{"formula": "tetragonal NbCrC2", "sg": "No. 123", "xc": "PET-OMat-S (machine-learned potential)", "bulk modulus B [GPa]": 210}
{"formula": "cubic FeSi", "sg": "No. 221", "measured": "bulk modulus = 225 GPa (powder, experimental equation of state to 67 GPa)", "xc": "MACE-MPA-0 (machine-learned potential)", "bulk modulus B [GPa]": 348}
{"formula": "cubic NbAlBa2O6", "sg": "No. 225", "xc": "PBE+D3(BJ)", "bulk modulus B [GPa]": 166}
{"formula": "monoclinic AlB6N4As3", "sg": "No. 8", "xc": "PET-MAD-S 1.6 (machine-learned potential)", "remark": "doubtful: it relaxed to a cell whose proportions differ from the given one's by over 8%", "bulk modulus B [GPa]": 112}
{"formula": "Cs2ClBr", "sg": "R-3m", "xc": "PBEsol", "bulk modulus B [GPa]": 14}
{"formula": "hexagonal PbGaIr2", "sg": "No. 187", "xc": "PET-OMAD-S (machine-learned potential)", "bulk modulus B [GPa]": 151}
{"formula": "rhombohedral GaAlY2O6", "sg": "No. 146", "xc": "MACE-MPA-0 (machine-learned potential)", "bulk modulus B [GPa]": 164}
{"formula": "CuPt-ordered AlGaAs2", "xc": "PET-MAD-S 1.6 (machine-learned potential)", "bulk modulus B [GPa]": 67}
{"formula": "Na2SeO", "sg": "P31m", "xc": "MACE-MPA-0 (machine-learned potential)", "bulk modulus B [GPa]": 19}
{"formula": "PtTe2", "sg": "P-3m1", "xc": "PBE+D3(BJ)", "bulk modulus B [GPa]": 75}
{"formula": "AuCu3-type Pd3Y", "xc": "PBEsol", "bulk modulus B [GPa]": 147}
{"formula": "trigonal TlKBr2", "sg": "No. 164", "xc": "RPBE", "bulk modulus B [GPa]": 13}
{"formula": "antifluorite PbMg2", "measured": "bulk modulus = 38.6 GPa", "xc": "r2SCAN", "bulk modulus B [GPa]": 41}
{"formula": "trigonal GaInN2", "sg": "No. 156", "xc": "CHGNet 0.3.0 (machine-learned potential)", "bulk modulus B [GPa]": 127}
{"formula": "rhombohedral Bi2Pd2ZrSr", "sg": "No. 160", "xc": "PET-OMat-S (machine-learned potential)", "bulk modulus B [GPa]": 57}
{"formula": "trigonal Pb3S2Se", "sg": "No. 164", "xc": "PBEsol", "bulk modulus B [GPa]": 58}